Calculated properties

formula  space group  case  theory  result  experiment
AlCl3  R-3  at the lattice parameters of FeCl3  r2SCAN+rVV10  calculated smallest direct gap 5.630 eV  -
TaAlLuKO6  P4mm  -  MACE-MPA-0 (machine-learned potential)  volume 12 Å³/atom  -
10H-ZnS  P63mc  -  PBE+D3  calculated smallest direct gap 1.984 eV  ZnS (cubic, F-43m): band gap 3.68 eV (298 K)
SnO2  P3_221  -  LDA  energy of formation -1.5 eV/atom  SnO2 (tetragonal, P42/mnm): formation enthalpy -581 kJ/mol (293 K)
AlLa3Ge  Pm-3m  -  PBE  volume 37 Å³/atom  -
HgZnSSe  R3m  +2% biaxial strain in the (0001) plane  PBEsol  volume 24 Å³/atom  -
vacancy-ordered double perovskite PtCs2Cl6  -  uniaxial [111] strain of -0.5%  HSE06@PBE  calculated smallest direct gap 3.404 eV  unstrained PtCs2Cl6 (Fm-3m): optical gap 2.16 eV (powder)
L12 Au3Pt  -  uniaxial [111] strain of -1%  PBEsol  volume 17 Å³/atom  -
Sn2Al2FeMn  P-4m2  -2.4% (001) biaxial strain  PBEsol  volume 16 Å³/atom  -
In2Ga3N2As3  Imm2  -1% uniaxial strain along [100]  PBE  lattice constant a 3.841 Å; lattice constant b 3.883 Å; lattice constant c 27.06 Å; density 5.690 g/cm³; mean distance to the nearest neighbour 2.315 Å; shortest distance from As to its first shell of neighbours 2.429 Å  -
Co3Ta3Ge2Si  P-6  -  SevenNet-l3i5 (machine-learned potential)  bulk modulus 187 GPa  -
SnGeSeTe  Pm  -  HSE06  calculated band gap 0.9 eV  -